Computed values

| Compound | Symmetry | Case | Functional | Remark | Result | experiment |
|---|---|---|---|---|---|---|
| MnPtAs | F4̄3m | - | PBEsol | - | density of states within about 0.2 eV of the Fermi level 0.266 states/eV per atom; mean Fermi velocity 6.365 10⁵ m/s; spin polarisation near the Fermi level 89.46 %; shear modulus (Hill average) 18.40 GPa; Young's modulus (Hill average) 52.91 GPa; elastic constant C11 154.5 GPa | - |
| HfTi₂RuO₈ | Pm | - | PBEsol | doubtful | volume 10.9 Å³/atom | - |
| SnGeSi₂O₈ | P1 | ε_biax = +2.4% in the (001) plane | PW91 | - | calculated band gap 2.78 eV | - |
| molybdenum(IV) telluride (MoTe₂) | - | atomically thin sheet, +1.2% uniaxial strain along the shortest lattice vector | PBEsol | - | electron affinity 3.80 eV | - |
| PtNiSi | F-43m | - | SevenNet-0 (machine-learned potential) | - | bulk modulus 184 GPa | - |
| AlGa₂N₃ | P3̄m1 | using the AlSc₂N₃ cell parameters | PBE | - | bulk modulus 123 GPa | - |
| Ta5HfC3Si3 | Cm | -2% biaxial strain in the (001) plane | PBEsol | - | calculated band gap 0.00 eV | - |
| TiWTe₈ | P422 | - | PET-OMat-S (machine-learned potential) | - | shear modulus (Hill average) 17.79 GPa; Young's modulus (Hill average) 45.03 GPa; elastic constant C11 64.09 GPa; elastic constant C12 13.42 GPa; elastic constant C13 14.72 GPa; elastic constant C33 75.90 GPa | - |
| La₂LuAl₃O₉ | Cmmm | - | PBE | - | lattice constant a 5.334 Å; lattice constant b 15.97 Å; lattice constant c 3.766 Å; density 7.017 g/cm³; mean distance to the nearest neighbour 2.026 Å; shortest distance from La to its first shell of neighbours 2.628 Å | - |
| NbW3 | P4/mmm | - | SevenNet-0 (machine-learned potential) | - | shear modulus (Hill average) 48.21 GPa; Young's modulus (Hill average) 137.0 GPa; elastic constant C11 366.0 GPa; elastic constant C12 267.3 GPa; elastic constant C13 254.6 GPa; elastic constant C33 335.2 GPa | - |
| W₇Mo | P4̄m2 | +1.5% uniaxial strain parallel to [110] | TPSS | - | calculated band gap 0.00 eV | - |
| Ni₂SiAl | P4/mmm | using the Ni₂GaAl cell parameters | LDA | - | density of states within about 0.2 eV of the Fermi level 0.269 states/eV per atom; mean Fermi velocity 7.969 10⁵ m/s; largest spin moment on one atom 0.000 μB | - |
| CoAl₇ | Pmmm | ε_biax = +1.5% in the (001) plane, all other strains zero | PBE | - | density of states within about 0.2 eV of the Fermi level 0.383 states/eV per atom; energy relative to the unstrained cell 4.773 meV/atom; mean in-plane stress, positive in tension 3.301 GPa | - |
| Ge₄SSe₂Te | Pm | +1% uniaxial strain parallel to [010] | rev-vdW-DF2 | - | calculated band gap 0.63 eV | - |
| Zn₄Se₃O | P4̄3m | - | PBE+D4 | - | volume 19.8 Å³/atom | - |
| SnZnSSe | P4/mmm | using the PbZnSSe cell parameters | r²SCAN | - | density of states within about 0.2 eV of the Fermi level 0.211 states/eV per atom; mean Fermi velocity 8.264 10⁵ m/s | - |
| Sn₂S₃Se | Pm | ε_biax = +3% in the (100) plane, all other strains zero | LDA | - | hole mass (harmonic mean over directions) 0.547 m_e; energy relative to the unstrained cell 19.13 meV/atom; mean in-plane stress, positive in tension 4.260 GPa | - |
| ZrNbHf2Si4 | Pmmm | on the lattice of ZrNbMo2Si4 | PBE | - | density of states within about 0.2 eV of the Fermi level 0.501 states/eV per atom | - |
| Ge₂SiN₄ | Cc | -3% uniaxial strain parallel to [010] | r²SCAN+D3(BJ)-ATM | - | mean electronic relative permittivity 4.940; long-wavelength refractive index (mean over directions) 2.223 | - |
| Ge₃SiO₈ | C2/m | -2.4% uniaxial strain parallel to [001] | WC | - | calculated smallest direct gap 2.454 eV | - |
| YScGaN3 | P3m1 | -1.2% biaxial strain in the (0001) plane | PBEsol | - | calculated band gap 0.68 eV | - |
| Ta₃NbO₁₀ | Pm | ε_biax = +1.6% in the (001) plane, all other strains zero | LDA | doubtful | energy relative to the unstrained cell 9.898 meV/atom | - |
| ZrTeO₄ | Cmmm | - | PBEsol | - | volume 13.5 Å³/atom | - |
| Hf₄Al₂CN | P3̄m1 | - | PET-OMat-S (machine-learned potential) | - | volume 16.3 Å³/atom | - |
| Na4NiTeO6 | P-1 | - | r²SCAN | - | largest spin moment on one atom 1.660 μB | - |
| BaCaTi2O6 | P4mm | +2% biaxial strain in the (001) plane | rigid-ion Morse (force field) | doubtful | energy relative to the unstrained cell 7.189 meV/atom; mean in-plane stress, positive in tension 4.614 GPa | - |
| PbCdPF | P4/nmm | - | rVV10 | doubtful | hole mass (harmonic mean over directions) 0.677 m_e | - |
| SnGeSe₄ | P3̄m1 | - | rVV10 | doubtful | density of states within about 0.2 eV of the Fermi level 0.259 states/eV per atom | - |
| LuGaPAs | Pmm2 | ε_biax = +0.8% in the (010) plane | PBE | - | energy relative to the unstrained cell 1.137 meV/atom; mean in-plane stress, positive in tension 0.838 GPa | - |
| α-caesium tin iodide | - | under uniaxial strain of +2.4% in the [111] direction, other dimensions fixed | WC | - | uniaxial stress, positive in tension 0.523 GPa | - |
| Au3In | P-6m2 | - | PBEsol | - | volume 18.2 Å³/atom | Au3In (Pmmn): volume = 17.98 Å³/atom (diffraction) |
| rock-salt stannous selenide | Fm3̄m | using the PbSe cell parameters | HSE03 | doubtful: the step to a band edge, which was taken from another method's bands, may not hold here | calculated band gap 0.00 eV | unstrained SnSe (orthorhombic distorted rocksalt): band gap = 0.9 eV |